DFT results

wurtzite GaAs (space group P63mc) by Tersoff (force field) -> volume 22.6 Å³/atom [expt.: GaAs (F-43m): volume 22.59 Å³/atom (diffraction)]
ZrTiMn (space group Imma) by SevenNet-0 (machine-learned potential) (remark: doubtful: it relaxed to a cell whose proportions differ from the given one's by over 8%) -> volume 16.6 Å³/atom
TiSiGe (space group C2/m), -1.2% biaxial strain in the (001) plane by revTPSS (remark: doubtful: the result may have an error that comes from the set-up or the analysis) -> volume 14.2 Å³/atom
NaYIr5Ag5 (space group Cmm2), at 6 GPa by PBEsol -> volume 17.5 Å³/atom
La2Mn2O3Se2 (space group I4/mmm) by PBEsol -> volume 17.1 Å³/atom
Zn2SSe (space group R-3m) by PBEsol -> volume 17.0 Å³/atom
Na2LiS3 (space group Amm2), at 3 GPa by PBE -> volume 19.3 Å³/atom
CeSi (space group Pnma), -1% uniaxial strain along [010] by PBE -> volume 23.2 Å³/atom [expt.: unstrained CeSi (Pnma): volume 24.42 Å³/atom (diffraction)]
Cd3Hg3Zn2Se8 (space group Cmm2), +0.8% biaxial strain in the (001) plane by Stillinger-Weber (force field) -> volume 26.8 Å³/atom
Co2Pd2Si3Ge (space group Pm) by PET-OMat-S (machine-learned potential) -> volume 13.8 Å³/atom
Ho2VMn5B2 (space group P4/mbm) by PBE -> volume 13.2 Å³/atom
Ti2MoN3 (space group P-3m1) by PBEsol -> volume 9.4 Å³/atom
InBNP (space group P3m1) by rev-vdW-DF2 -> volume 14.9 Å³/atom
CdIn2SnO6 (space group P-6m2) by r2SCAN+D3(BJ) -> volume 13.6 Å³/atom
Li (space group Fm-3m) by LDA -> volume 19.2 Å³/atom [expt.: volume 21.35 Å³/atom (diffraction)]
LiBaLaTeO6 (space group F-43m) by r2SCAN -> volume 12.8 Å³/atom
cubic TiF3 by SevenNet-l3i5 (machine-learned potential) -> volume 15.4 Å³/atom [expt.: TiF3 (R-3c): volume 14.53 Å³/atom (diffraction)]
TaWCo6 (space group P-6m2), +2% biaxial strain in the (10-10) plane by MACE-MPA-0 (machine-learned potential) -> volume 12.2 Å³/atom
Pt6CoSi (space group P4/mmm), at 1.5 GPa by PBEsol -> volume 14.2 Å³/atom
Pb2HfSnO6 (space group Pmm2) by PET-OMAD-S (machine-learned potential) -> volume 13.9 Å³/atom
NiAg (space group P-6m2) by PET-OMat-S (machine-learned potential) -> volume 14.3 Å³/atom
GaIn3N4 (space group Pm), +2% biaxial strain in the (001) plane by PBE -> volume 15.3 Å³/atom
MoWS4 (space group P-6m2), +1% biaxial strain in the (0001) plane by optB88-vdW -> volume 18.8 Å³/atom
rhombohedral Al4C3 (space group R-3m), +1.5% biaxial strain in the (0001) plane by LDA -> volume 11.3 Å³/atom [expt.: unstrained Al4C3 (R-3m): volume 11.42 Å³/atom (diffraction)]